First-principles data

BeHgSiGeAs4 in I-4, 3 + 3 superlattice
functional: MACE-MPA-0 (machine-learned potential)
E_f: -0.05 eV/atom

TaOF2 in P4/mmm
functional: PBEsol
E_f: -2.77 eV/atom

YGe2 in C2/m
functional: r2SCAN
E_f: -0.58 eV/atom

AlB2-type ZrB2
functional: HSE06
E_f: -1.11 eV/atom
measured: formation enthalpy = -78 kcal/mol (C32, 298 K)

Co3Ni3Cu2 in Pmm2, 1 + 1 superlattice
functional: PBEsol
E_f: 0.08 eV/atom

SrEuCa2Mg2P2As2 in Cm, 1 + 1 superlattice
functional: r2SCAN
remark: doubtful: it includes the strain energy of another functional's geometry
E_f: -1.27 eV/atom

Ni2In3 in P-3m1
functional: PBEsol
E_f: -0.20 eV/atom
measured: formation enthalpy = -103.6 kJ/mol (298.15 K, experimental value quoted from Schmid)

Ba3GeO in Pm-3m
functional: PBEsol
E_f: -1.38 eV/atom

Ru3Ir in P63/mmc
functional: OFR2
remark: doubtful: it includes the strain energy of another functional's geometry
E_f: -0.05 eV/atom

TaMoRu2Si2 in Pmm2, 1 + 1 superlattice
functional: LDA
remark: doubtful: it includes the strain energy of another functional's geometry
E_f: -0.45 eV/atom

Ta2Mo2CoIrRh2 in Pmmm, 1 + 1 superlattice
functional: PET-OMat-S (machine-learned potential)
E_f: -0.29 eV/atom

VRh in Cmmm
functional: r2SCAN+SOC
E_f: -0.44 eV/atom

Hf4C in Pm-3m
functional: BEEF-vdW
E_f: -0.26 eV/atom

AgCuCdSnS4 in I-4
functional: MACE-MPA-0 (machine-learned potential)
E_f: -0.37 eV/atom

WNiRh in Amm2, 1 + 1 superlattice
functional: SevenNet-0 (machine-learned potential)
E_f: -0.19 eV/atom

RhSnS in P21/c
functional: SOGGA11
remark: doubtful: it includes the strain energy of another functional's geometry
E_f: -0.61 eV/atom

InSb2 in P6/mmm
functional: r2SCAN
E_f: 0.16 eV/atom

HfTiAg2 in Pmm2, 3 + 3 superlattice
functional: PBEsol
E_f: -0.10 eV/atom

Au6CuPdIn2 in P3m1, 2 + 2 superlattice
functional: r2SCAN
E_f: -0.08 eV/atom

LaPt2Ga2 in P4/nmm
functional: PBEsol
E_f: -0.98 eV/atom

Sr4GeSi3 in Pmm2
functional: WC
remark: doubtful: it includes the strain energy of another functional's geometry
E_f: -0.63 eV/atom

Ba2Mg4Au2ZnCd in P4mm, 2 + 2 superlattice
functional: r2SCAN
E_f: -0.42 eV/atom

TaWS4 in R3m, 1 + 1 superlattice
functional: r2SCAN+D3(BJ)
E_f: -1.12 eV/atom

TiVN2 in P-3m1, 3 + 3 superlattice
functional: PET-OMat-S (machine-learned potential)
E_f: -1.40 eV/atom

TaCoIr in Pmma, 2 + 2 superlattice
functional: PBEsol
E_f: -0.44 eV/atom

SrCaGe2N2 in P4mm, 1 + 1 superlattice
functional: HSE06
E_f: -0.55 eV/atom

ZnPbBi2 in P4/mmm
functional: MS-B86bl
remark: doubtful: it includes the strain energy of another functional's geometry
E_f: 0.15 eV/atom

ZrPtSi2 in Cmcm
functional: MS-PBEl
remark: doubtful: it includes the strain energy of another functional's geometry
E_f: -0.83 eV/atom

RbAlBiH in R3m
functional: PBEsol
E_f: -0.24 eV/atom

HfV2As in Cmcm
functional: r2SCAN
E_f: -0.58 eV/atom

MgCdTe2 in P4/mmm
functional: HSE06
remark: doubtful: it includes the strain energy of another functional's geometry
E_f: -0.66 eV/atom

TiPt2Se3S3 in R-3, 2 + 2 superlattice
functional: MS-B86bl
remark: doubtful: it includes the strain energy of another functional's geometry
E_f: -0.54 eV/atom